Calculated properties

At the RPBE level, SnSiO4 [Pmn21] (remark: doubtful: it includes the strain energy of another functional's geometry) shows an energy of formation of -1.7 eV/atom. According to PET-OMat-S (machine-learned potential), triclinic AlIn₄SbAs₄ [P1] has an energy of formation of -0.2 eV/atom. According to rSCAN, BaSi [Cmcm] (remark: doubtful: it includes the strain energy of another functional's geometry) has an energy of formation of -0.5 eV/atom. Experimentally, BaSi (Cmcm) has a formation enthalpy of -100 kJ/mol, or -0.519 eV per atom (give or take 0.03, by Knudsen effusion). At the PBE+D4 level, an atomically thin sheet of rhombohedral In₂TeSe [R3m] (1 layer) shows an energy of formation of -0.3 eV/atom. According to GGA-PBEsol, trigonal ZnHgTe₂ [P3m1] has an energy of formation of -0.2 eV/atom. According to r²SCAN, chalcopyrite AlAgSe₂ has an energy of formation of -0.7 eV/atom. At the SevenNet-l3i5 (machine-learned potential) level, monoclinic GeS₂O₆ [P2₁/c] shows an energy of formation of -1.2 eV/atom. At the MACE-MPA-0 (machine-learned potential) level, tetragonal SnZrNb₂O₈ [I-42m] shows an energy of formation of -2.5 eV/atom.